First-principles data

At the PBEsol level, CaCl$_{2}$O$_{6}$ (C2/c, no. 15) shows an elastic Debye temperature of 323.5 K. According to HSE06, YCu2BiO2Se2 (Cmm2) (Cmm2 order) has a volume of 16.8 Å³/atom. At the WC level, Hf$_{4}$MnRh$_{3}$ (P4/mmm, no. 123) (uniaxial [110] strain of +2.4%) shows a density of states within about 0.2 eV of the Fermi level of 0.613 states/eV per atom. At the r2SCAN level, HfNiO$_{6}$Sr$_{2}$ (P4/mmm, no. 123) (P4/mmm configuration, 33% heteroatomic pairs) (remark: doubtful) shows a calculated band gap of 0.00 eV. According to PET-MAD-S 1.6 (machine-learned potential), C$_{3}$Ge$_{2}$Pb$_{5}$ (P3m1, no. 156) has a lowest optical phonon at the zone centre (negative if imaginary) of 23.27 cm⁻¹. At the r2SCAN level, Ag$_{2}$LiSe$_{4}$Ta (C2, no. 5) shows an energy relative to the P-42m order of 193.5 meV/atom. At the DD-RSH-CAM level, N (R-3c) (+3.6% shear strain between [1-100] and [11-20]) shows a calculated smallest direct gap of 14.97 eV. Experimentally, N2 (Pa-3) has an optical gap of 8.5 eV (film, 6 K, VUV absorption). At the PBEsol+D3 level, ordered Mg$_{0.5}$Cd$_{0.5}$Se (P3m1, no. 156) shows a calculated band gap of 1.56 eV. At the PBEsol level, V11Ni (Immm) shows a shear modulus (Hill average) of 47.56 GPa, a Young's modulus (Hill average) of 132.3 GPa, a Poisson's ratio (Hill average) of 0.391, a longitudinal speed of sound in a polycrystal of 6.258 km/s, a transverse speed of sound in a polycrystal of 2.652 km/s and an elastic Debye temperature of 382.9 K. According to HSE06, In4AuSb5 (R-3m) has a volume of 27.1 Å³/atom. At the HSE06 level, Se$_{4}$Sn$_{3}$ (C2/m, no. 12) ((001) in-plane biaxial strain of -2%) shows a calculated band gap of 0.00 eV. At the PBEsol level, Br$_{6}$GaK (P1, no. 1) (uniaxial [001] strain of -3%) (remark: doubtful) shows a hole mass (harmonic mean over directions) of 2.450 m_e. According to LDA, C$_{12}$H$_{6}$Se$_{6}$ (C2/c, no. 15) (at p = 6 GPa) has a volume of 11.3 Å³/atom. In experiments on C12H6Se6 (C2/c) at ambient pressure, the volume is 16.01 Å³/atom (295 K, diffraction). According to PET-OMat-S (machine-learned potential), Rb2MoBr6 (Fm-3m) has a volume of 35.0 Å³/atom. At the r2SCAN level, HfMg$_{2}$N$_{4}$Zr (P2/m, no. 10) ((001) in-plane biaxial strain of +2%) shows a hole mass (harmonic mean over directions) of 0.489 m_e, an energy relative to the unstrained cell of 12.73 meV/atom and a mean in-plane stress, positive in tension of 8.669 GPa. At the HSE06 level, YUO4 (I41/amd) shows a volume of 12.5 Å³/atom.